First-principles data

Crystal	Space group	Theory	Result	experiment
Hg3In2Te4	C2/c	HSE06	calculated min. direct gap 1.01 eV	-
Cs₂Ni₃Se₄	No. 69	HSE06	calculated min. direct gap 2.31 eV	-
LiCuNbBr₇	No. 1	HSE06	calculated min. direct gap 1.34 eV	-
CsCuMo₂O₈	No. 164	HSE06	calculated min. direct gap 2.40 eV	-
half-Heusler LiMgBi	F-43m	HSE06	calculated min. direct gap 0.72 eV; mass per unit volume 5.19 g/cm3; formation energy ΔE_cp relative to the most competing phases 168 meV per atom	band gap 0.4 eV (antifluorite type)
LiH2PO4·H2O	P1	r2SCAN+rVV10	calculated min. direct gap 6.31 eV	-
Pb₂ZnF₆	No. 139	PBE0	calculated min. direct gap 6.84 eV; mass per unit volume 7.78 g/cm3; formation energy ΔE_cp relative to the most competing phases 38 meV per atom	-
K₃AgS₂	No. 132	HSEsol	calculated min. direct gap 3.10 eV; mass per unit volume 2.62 g/cm3	-
indium hydroxide (In(OH)₃)	No. 9	HSE06	calculated min. direct gap 4.70 eV	In(OH)3 (Im-3): band gap 5.17 eV
perovskite KUO₃	-	r²SCAN	calculated min. direct gap 1.68 eV	-
lutetium niobate (LuNbO₄)	No. 63	PBE	calculated min. direct gap 4.25 eV	-
molybdenum ditelluride (MoTe₂)	No. 166	HSE06	calculated min. direct gap 1.43 eV	MoTe2 (P63/mmc): smallest direct gap 1.06 eV (roughly, as the A exciton's energy, at an unstated temperature, by spectroscopic ellipsometry, on exfoliated multilayer flakes)
Sr₂TaSbO₆	No. 87	HSE06	calculated min. direct gap 2.71 eV	-
Ca₂SBr₂	No. 194	HSE06	calculated min. direct gap 5.23 eV	-
stannite Cu2ZnSiS4	I-42m	HSE06	calculated min. direct gap 2.55 eV	Cu2ZnSiS4 (wurtz-stannite, Pmn21): smallest direct gap 3.39 eV (single crystal, E perpendicular to c, extrapolated to 0 K, piezoreflectance)
Sr₃Lu₈O₁₅	No. 8	HSE06	calculated min. direct gap 4.70 eV; mass per unit volume 8.72 g/cm3; formation energy ΔE_cp relative to the most competing phases 58 meV per atom	-